Simulation summary

According to GGA-PBEsol, 4H-SiC ((0001) in-plane biaxial strain of +1%) has an E(ε) − E(0) of 3.730 meV per atom and an average in-plane normal stress (+ tensile, − compressive) of 5.737 GPa.
At the GGA-PBE level, NiPd₂RuGe₂ in P4̄m2 shows an average volume per atom of 14.7 A^3/atom.
According to GGA-PBE, ZnSn₂Se₃ in I4/mmm has a crystal density of 5.771 g/cm3, an average nearest-neighbour interatomic distance of 2.647 angstrom, a lattice parameter a of 4.229 angstrom, a lattice constant c of 17.37 angstrom and an average distance from the Sn site to its 6 nearest neighbors of 3.025 angstrom.
At the LAK level, AgCs₂SbI₆ in P4/mmm ((100) in-plane biaxial strain of +3.6%) shows a calculated band-gap energy of 0.00 eV.
At the r²SCAN level, Mn₂Li₇KO₆ in C2/m shows a largest local magnetic moment (spin contribution) of 4.300 μ_B.
At the PET-OMAD-S (machine-learned potential) level, Ca₂Mg₄PBi₃ in P3m1 shows a lowest q = 0 optical phonon frequency ν_opt (minus sign if imaginary) of 43.11 1/cm.
According to LDA, Ta2VP3 in P-6 has a calculated band-gap energy of 0.00 eV.
At the PBE+D3(BJ) level, PbSiAs₂ in R3m ((0001) in-plane biaxial strain of +1.5%) shows a lowest q = 0 optical phonon frequency ν_opt (minus sign if imaginary) of 42.92 1/cm.
According to GGA-PBEsol, CsCl-type PdMn (uniaxial [001] strain of +2%) has an average volume per atom of 14.1 A^3/atom. Measurements on unstrained PdMn (Pm-3m) find a volume of 15.63 Å³/atom (diffraction).
At the GGA-PBEsol level, Ni₄Cr in I4/m shows an E_f of -0.03 eV/atom.
At the rSCAN level, ordered Sn₀.₅Ge₀.₂₅Si₀.₂₅ in P3m1 (remark: doubtful: it includes the strain energy of another functional's geometry) shows an E_f of 0.09 eV/atom.
According to GGA-PBEsol, CuAgNb₂ in P4mm has a DOS near EF (about ±0.2 eV) of 0.867 states/eV per atom and an average Fermi velocity of 3.536 10⁵ m/s.
According to LDA, Ga₄TeSeS₂ in P3m1 has an average volume per atom of 23.5 A^3/atom.
At the SCAN level, Mg₂PbSeTe₂ in Imm2 shows a CBM effective mass of 0.57 mₑ.
According to LDA, Bi₂Co₂TiZr in P4̄m2 has an elastic stiffness c13 of 81.55 GPa, an elastic stiffness c33 of 269.7 GPa, an elastic stiffness c44 of 43.42 GPa, an isotropic Poisson ratio (VRH) of 0.313, a longitudinal sound velocity vl (polycrystalline) of 4.681 km s⁻¹ and a polycrystalline shear wave velocity of 2.443 km s⁻¹.
According to GGA-PBEsol, monoclinic GaInO₃ in C2/m (uniaxial [010] strain of -0.5%) has a lattice parameter a of 13.03 angstrom, a lattice constant b of 3.217 angstrom, a lattice constant c of 6.021 angstrom, a crystal density of 6.253 g/cm3, an average nearest-neighbour interatomic distance of 1.901 angstrom and a minimum first-shell coordination distance d_min of Ga of 1.829 angstrom.